crystal	space group	case	functional	remark	result	experiment
As2 Ba1 Ni1 Ti1	-	(100) film, thickness of about 12 Å, with substitution of the outermost Ti by Ta	PBEsol	-	average DOS within approximately ±0.2 eV of the Fermi level 0.467 states/eV per atom; spin polarization near the Fermi level -0.75 %; maximum local spin moment 0.424 μ_B	-
Hf1 S6 Ta1 Zr1	-	P_S defect (next to 1 Hf and 2 Zr) in a sheet, site fraction 1/18	BEEF-vdW	-	vacuum work function 5.56 eV	-
orthorhombic yttrium orthoferrite	Pnma, orthorhombic	-	r2SCAN	doubtful	volume per atom 11.3 Å³/atom	volume 11.19 Å³/atom (diffraction)
La3Bi7	Cmmm	(100) surface, 9.7 Å film	LDA	-	average DOS within approximately ±0.2 eV of the Fermi level 0.540 states/eV per atom	-
Ag5 Ca1 La4	P4/mmm, tetragonal	(110) face, 10.5 Å slab	BLYP	-	average DOS within approximately ±0.2 eV of the Fermi level 1.084 states/eV per atom	-
PdTl2F6	P-3m1	(10-11) surface, 10.4 Å film	PBEsol	-	ionization potential 7.41 eV	-
Ru1 Ta11	Immm, orthorhombic	(001) face, 20.6 Å slab	HISS	-	calculated band-gap energy 0.00 eV	-
Co4 O8 Sr1	R3̄m, rhombohedral	-	PBEsol	-	average DOS within approximately ±0.4 eV of the Fermi level 0.748 states/eV per atom; spin polarization near the Fermi level -47.55 %; maximum local spin moment 0.410 μ_B	-
Ir1 La2 Mg4 Rh1	Amm2, orthorhombic	(010) face, 6.2 Å slab	r2SCAN	-	average DOS within approximately ±0.2 eV of the Fermi level 0.636 states/eV per atom	-
Ag2 Se3 Sn1	Imm2, orthorhombic	(010) face, 18.9 Å slab	HSE06	-	ionization potential 5.47 eV	-
P1 Pt3 Sr1	C2/m, monoclinic	Al_Pt defect (12-fold site), site fraction 1/18	PBEsol	-	average DOS within approximately ±0.4 eV of the Fermi level 0.407 states/eV per atom	-
As1 Ru1 Se1	P2₁, monoclinic	Ge_As defect (site 1 of 2), site fraction 1/12	PBEsol	-	substitution energy E_sub 0.76 eV	-
Cu2 S3 Si1	Fdd2, orthorhombic	-	HSE12s	-	calculated minimum direct band gap 2.413 eV	Cu2 S3 Si1 (Cc): band gap 2.56 eV (powder)
Al2 La6 O1	Fm3̄m, cubic	neutral V_O defect, 36-atom supercell, referenced to the pure elements	r²SCAN+D3(BJ)	doubtful: it includes the strain energy of another functional's geometry	energy of formation 5.48 eV	-
Ag1 Al1 O8 S1 Se1	Cm, monoclinic	-	HSE06	doubtful: the cell and its end members may not have kept one structure	alloy formation enthalpy from the C2/m parent compounds AgAlSe₂O₈ and AgAlS₂O₈ 7.788 meV/atom	-
HfZrSSe3	Cm	sheet, 2 layers	PET-MAD-S 1.6+D3(BJ) (machine-learned potential)	-	energy of cleavage 0.34 J m⁻²	-
Cd1 Cs1 In1 P2	C2/m, monoclinic	(100) face, 20.5 Å slab	PBEsol+D3	-	CBM depth below vacuum 2.96 eV	-
C1 Cr1 N1 W1	P3m1, trigonal	(112̄0) face, 7.0 Å slab	r2SCAN	doubtful: it includes the strain energy of another functional's geometry	γ_surf 3.12 J m⁻²	-
GdVO₄ (gadolinium vanadate)	I4₁/a, tetragonal	(001) face, 8.5 Å slab	HSE12s	-	maximum local spin moment 6.963 μ_B	-
ordered VSnS₀.₅Se₃.₅	Cm, monoclinic	P_Se defect (site 5 of 7), 14.3% P-doped	r2SCAN	-	average DOS within approximately ±0.4 eV of the Fermi level 0.488 states/eV per atom; spin polarization near the Fermi level 42.18 %; net μ_spin per cell 2.499 μ_B; maximum local spin moment 1.659 μ_B	-
Bi1 O4 S8 Sc7	I4mm, tetragonal	-	rev-vdW-DF2	-	calculated band-gap energy 0.00 eV	-
Cu1 La4 Pd1 Sn8	Cm, monoclinic	-	PBEsol+DMFT	-	largest long-lived d-shell local moment in the paramagnetic state 0.025 μ_B; largest instantaneous d-shell moment m_inst 0.706 μ_B; mass enhancement factor 1.002	-
Co2 Ge1 Mo1 Si2 Ti3	Pm, monoclinic	-	r²SCAN+rVV10	-	ΔHf -0.69 eV atom⁻¹	-
BiTe2Cl4	P-1	-	r²SCAN+D3(BJ)	-	ΔHf -0.81 eV atom⁻¹	-
Al1 B3 Ca1 O7	Cmme, orthorhombic	Zn_Al defect, site fraction 1/4	PBEsol	-	net μ_spin per cell 1 μ_B; maximum local spin moment 0.170 μ_B	-
BaAu2InSn	P4/nmm	(110) surface, 7.3 Å film	r2SCAN	-	γ_surf 0.67 J m⁻²	-
ordered NaCl₀.₈Br₀.₂	C2/m, monoclinic	(110) face, 11.4 Å slab	r²SCAN+D4	-	CBM depth below vacuum 1.56 eV	-
Ag2 Ca1 Se2	P3̄m1, trigonal	-	LDA	-	hole eff. mass (directional harmonic avg.) 0.156 mₑ	-
Bi3 Li1 O12 Sr4	Im3̄m, cubic	-	TASK	doubtful	hole eff. mass (directional harmonic avg.) 1.290 mₑ	-
C1 Ge4	-	(11-20) film, approximately 7 Å thick, {110} in cubic notation, with silicon replacing the outermost germanium	LDA	-	calculated band-gap energy 0.00 eV	-
Se1 Te1 W1	Pmmn, orthorhombic	sheet, 1 ML	rVV10	-	CBM depth below vacuum 3.79 eV	-
Al1 Ge2 In1 Sr1	P3m1, trigonal	(112̄0) face, 8.7 Å slab	HSE06	-	calculated minimum direct band gap 0.404 eV	-